Calculations on Na3GdBr6 (sodium gadolinium bromide) (R3) (uniaxial strain ε = +1.5% along [0001]) with PET-OMat-S (machine-learned potential) yield an energy relative to the unstrained cell of 0.413 meV/atom and a uniaxial stress, positive in tension of 0.271 GPa.
With HSE06@PBE, we obtain for ordered Hg0.25Zn0.75S (P3m1) ((0001) biaxial strain, ε = -1.5%) a calculated smallest direct gap of 1.712 eV.
With PBE, we obtain for ordered In0.75Ga0.25P (R3m) (remark: doubtful: it includes the strain energy of another functional's geometry) an energy of formation of -0.3 eV/atom.
Calculations on ordered Ga0.5Al0.5Sb (P-4m2) with revPBE+D3(BJ) yield a volume of 28 Å³/atom.
With optB86b-vdW, we obtain for NiSi (nickel silicide) (Fm-3m) a volume of 13 Å³/atom. As measured, NiSi (Pnma) has a volume of 12.09 Å³/atom (diffraction).
Calculations on the Ta-W-Mo compound TaW2Mo (P2/m) (uniaxial strain ε = -1% along [010]) with SevenNet-0 (machine-learned potential) yield an energy relative to the unstrained cell of 0.834 meV/atom and a uniaxial stress, positive in tension of -1.660 GPa.
Calculations on LaLuO3 (lanthanum lutetium oxide) (P3m1) with PBE+D3(BJ) yield a volume of 14 Å³/atom.
With PBEsol, we obtain for MnFe3 (R-3m) (+1% biaxial strain in the (11-20) plane, other dimensions held) a density of states within about 0.2 eV of the Fermi level of 1.179 states/eV per atom, a mean Fermi velocity of 2.644 10⁵ m/s, a spin polarisation near the Fermi level of 52.33 %, a largest spin moment on one atom of 2.077 μB and a mean in-plane stress, positive in tension of 5.336 GPa.
Calculations on Y2Ag3CrF12 (yttrium silver chromium fluoride) (P3) with PBE+U yield a volume of 13 Å³/atom.
Calculations on Ba2TiSnO6 (P4/mmm) (+3% biaxial strain in the (001) plane) with MACE-MPA-0+D3(BJ) (machine-learned potential) yield an energy relative to the unstrained cell of 20.78 meV/atom and a mean in-plane stress, positive in tension of 7.668 GPa.
Calculations on LiCrAsI (P3m1) with HSEsol yield a net moment of 0.8 μB/atom.
Calculations on zinc-blende BP (F-43m) with PET-MAD-S 1.6 (machine-learned potential) yield a volume of 12 Å³/atom. In experiments on it, the volume is 11.77 Å³/atom (diffraction).
With PBE, we obtain for ordered Mg0.25Cd0.5Zn0.25O (P3m1) a calculated smallest direct gap of 0.428 eV.
Calculations on TaVS5 (C2/m) with PBE yield a volume of 28 Å³/atom.
Calculations on Cs3TlCl6 (cesium thallium chloride) (Fm-3m) with MACE-MPA-0 (machine-learned potential) yield a volume of 40 Å³/atom.
With GLLB-SC, we obtain for ordered Cd0.5Zn0.5SiO3 (R3) ((0001) biaxial strain, ε = +4.5%) a mean electron mass of 0.33 m_e.
With PBE, we obtain for ZrSi2O6 (C222) (cell parameters taken from GeSi2O6) a calculated band gap of 4.5 eV.
With HSE06@PBE, we obtain for ordered AlP0.5Sb0.5 (P-4m2) (shear strain of +2.4% between the [110] and [001] directions) a calculated smallest direct gap of 1.201 eV.
Calculations on B1 LaP ((001) biaxial strain, ε = -3%) with PET-OMAD-S (machine-learned potential) yield a volume of 26 Å³/atom. Experimentally, unstrained LaP (Fm-3m) has a volume of 27.18 Å³/atom (diffraction).
Calculations on the Y-Pt-Bi compound YPtBi (F-43m) with LDA yield a lowest optical phonon at the zone centre (negative if imaginary) of 125.1 cm⁻¹.
Calculations on Y2SiWO8 (I-4) (+1.5% uniaxial strain along [001]) with PET-OMat-S (machine-learned potential) yield a volume of 12 Å³/atom.
Calculations on Pb2SnSe3 (lead tin selenide) (P-3m1) with SevenNet-0 (machine-learned potential) yield a volume of 29 Å³/atom.
Calculations on RuCo7 (Cmm2) with LAK yield a density of states within about 0.2 eV of the Fermi level of 0.685 states/eV per atom, a spin polarisation near the Fermi level of -64.20 % and a largest spin moment on one atom of 1.915 μB.
With PBE+D3(BJ), we obtain for HgCdZnTe3 (mercury cadmium zinc telluride) (P3m1) (remark: doubtful: the gap is so narrow that the bands may be crossed or inverted) a calculated band gap of 0.1 eV.
Calculations on double perovskite Ba2ScNbO6 with PBEsol0 yield a calculated smallest direct gap of 4.967 eV.
Calculations on RuNi3Si4 (ruthenium nickel silicide) (R3) with r2SCAN+rVV10 yield a volume of 11 Å³/atom.
With r²SCAN, we obtain for Co4GeSi (P-6m2) a density of 8.653 g/cm³, a mean distance to the nearest neighbour of 2.303 Å, a lattice constant a of 3.904 Å, a lattice constant c of 4.891 Å and a mean distance from the Co site to its first shell of neighbours of 2.508 Å.
Calculations on TiSiGe (C2/m) ((001) biaxial strain, ε = -1.2%) with PET-OMat-S (machine-learned potential) yield an energy relative to the unstrained cell of 2.668 meV/atom and a mean in-plane stress, positive in tension of -2.392 GPa.
With PBEsol, we obtain for La2ScAlO6 (lanthanum scandium aluminum oxide) (R-3) (uniaxial strain ε = +0.5% along [1-100]) an energy relative to the unstrained cell of 0.178 meV/atom and a uniaxial stress, positive in tension of 1.167 GPa.
Calculations on InGaZnO4 (indium gallium zinc oxide) (R3m) with SevenNet-0 (machine-learned potential) yield an energy of formation of -1.7 eV/atom.
Calculations on GaScO3 (I4/mcm) with PBE yield a density of 4.406 g/cm³, a mean distance to the nearest neighbour of 2.066 Å, a lattice constant a of 5.724 Å, a lattice constant c of 7.486 Å and a mean distance from the Ga site to its 4 nearest neighbours of 2.236 Å.
Calculations on L12 CuNi3 (at p = 8 GPa) with PBEsol yield a mean Fermi velocity of 2.731 10⁵ m/s and a largest spin moment on one atom of 0.474 μB.